Computed values

[PBEsol] RbCuTe3 (space group C2/c), Zn substituting for Cu, 1 in 6 (remark: doubtful): density of states N(E) averaged over approximately EF ± 0.4 eV = 0.378 states/eV per atom
[LDA] Sr2Ag2ZrS5 (space group C2/m, no. 12), (010) face, 7.7 Å slab: VBM depth below vacuum = 5.63 eV
[r2SCAN] Ca2Mg3Ir (space group P63/mmc, no. 194): cell volume per atom = 23.2 A^3/atom
[HISS] ScSbO4 (space group P21/c, no. 14), (001) face, 10.5 Å slab: theoretical energy band gap = 4.78 eV
[r2SCAN] SrNi2Zn3 (space group P6/mmm, no. 191), Pt_Ni defect, substitution level 1/12: energy of substitution = -1.30 eV
[r2SCAN] Nb4CuGaC2 (space group P-6m2, no. 187): density of states N(E) averaged over approximately EF ± 0.2 eV = 0.390 states/eV per atom
[HSE06] TlAu3O6 (space group C2/m, no. 12), Mn_Au defect (site 2 of 2), substitution level 1/9 (remark: doubtful: it includes the strain energy of another functional's geometry): energy of substitution = -4.19 eV
[PBEsol] Zr4CoNiPt2 (space group Pm): longitudinal acoustic velocity (polycrystalline average) = 4.613 km s⁻¹, shear sound speed (polycrystalline) = 2.018 km s⁻¹, Debye temperature from elastic constants = 261.8 K
[r2SCAN] SrPd2SiAs (space group I4mm, no. 107): unit cell dimension a = 4.320 Å, unit-cell parameter c = 10.18 Å
[r2SCAN] Ba2BiTaO6 (space group R-3, no. 148), Sr_Ta defect, substitution level 1/4: theoretical largest energy gap near the Fermi level = 1.484 eV, theoretical highest occupied to lowest unoccupied eigenvalue gap = 0.000 eV; vs observed: Ba2BiTaO6 (R-3): band gap 3.2 eV (film, 40 nm, optical absorption)
[PBEsol] NbNi2Sn (space group Fm-3m, no. 225): cell volume per atom = 14.3 A^3/atom; vs observed: volume 14.58 Å³/atom (diffraction)
[MS-PBEl] ordered GaAs0.6Sb0.4 (space group I-4m2, no. 119) (remark: doubtful: the gap is so narrow that the bands may be crossed or inverted): theoretical energy band gap = 0.09 eV; vs observed: GaAs0.6Sb0.4 (alloy, F-43m): band gap 0.95 eV (298 K, E0 transition; flash-evaporated films and bulk samples, optical measurement)
[r2SCAN-L] MnCo2Pb (space group Fm-3m): density of states N(E) averaged over approximately EF ± 0.4 eV = 0.512 states/eV per atom, spin polarisation in the vicinity of the Fermi level = 23.25 %, maximum site-projected spin moment = 3.367 μB
[vdW-DF-cx] MgZrNi2, (110)-oriented film, around 9 Å in thickness: density of states N(E) averaged over approximately EF ± 0.2 eV = 0.702 states/eV per atom
[r2SCAN+D3(BJ)] InGa2TeSe2 (space group Cm, no. 8), two-dimensional crystal, 1L: directional harmonic mean hole mass ⟨1/mh*⟩⁻¹ = 0.253 mₑ
[vdW-DF2] PtAu2 (space group P-3m1, no. 164), (11-20) face, 4.3 Å slab (remark: doubtful: it includes the strain energy of another functional's geometry): surface energy = 1.06 J/m^2
[MACE-MPA-0 (machine-learned potential)] TaIrCoAl (space group R3m, no. 160), Ge_Al defect, substitution level 1/8: energy of substitution = 1.49 eV
[r2SCAN+D3(BJ)] NbFeSe2 (space group P21/c): formation energy = -0.63 eV atom⁻¹
[MS-PBEl] MoSi3C4 (space group Pmm2), neutral Si vacancy (site 2 of 2), 32-atom cell, from the pure elements (remark: doubtful: it includes the strain energy of another functional's geometry): formation enthalpy = 5.59 eV
[PBEsol] La5Ir2O12 (space group C2/m), Mn substituting for Ir, 1 in 4 (remark: doubtful: the cells may be in different spin or electronic states, so their differences needn't come from the stated change): energy of substitution = -2.94 eV
[r2SCAN] In2Ga2P3As (space group Amm2), neutral Ga vacancy (next to 2 As and 2 P), 32-atom cell (remark: doubtful: the moment doesn't fit the electron count, so bands are partly filled on this k-mesh): total magnetic moment per cell = 1.333 μB, maximum site-projected spin moment = 0.216 μB
[HISS] ZnMoO4, Li substituting for Zn in a sheet, 1 in 6: theoretical largest energy gap near the Fermi level = 3.935 eV, theoretical highest occupied to lowest unoccupied eigenvalue gap = 0.855 eV, maximum site-projected spin moment = 0.648 μB
[LDA] Sc2InN3 (space group Pmmn, no. 59), (100) face, 9.6 Å slab: VBM depth below vacuum = 4.35 eV
[PBEsol] BaSr2V3O9 (space group P-3m1, no. 164): cell volume per atom = 11.4 A^3/atom
[r2SCAN] Mg3SnSe4 (space group I-42m, no. 121), (100) face, 15.4 Å slab: electron affinity (EA) = 5.50 eV
[vdW-DF-cx] MgYZn (space group P-62m, no. 189), (10-10) face, 19.3 Å slab: electron work function = 2.43 eV
[HSE06] NiIn3 (space group P42/mnm, no. 136), Cd_In defect (6-fold site), substitution level 1/24: density of states N(E) averaged over approximately EF ± 0.4 eV = 0.374 states/eV per atom
[PBEsol+D3] ordered In0.2Ga0.8P0.2As0.8 (space group Imm2, no. 44), (010) face, 6.0 Å slab: VBM depth below vacuum = 4.93 eV
[r2SCAN] Sc2TiMnSi2 (space group P-4m2, no. 115), (001) face, 14.1 Å slab (remark: doubtful): theoretical energy band gap = 0.00 eV
[PET-OMAD-S (machine-learned potential)] Nb4RhPt3 (space group P4/mmm, no. 123), (110) face, 5.9 Å slab: surface energy = 2.48 J/m^2
[PBEsol] PrIrGe (space group Pnma, no. 62), (010) face, 4.4 Å slab (remark: doubtful: the result may have an error that comes from the set-up or the analysis): maximum site-projected spin moment = 2.105 μB
[r2SCAN] lead pyrotantalate (Pb2Ta2O7) (space group C2/m, no. 12): cell volume per atom = 18.2 A^3/atom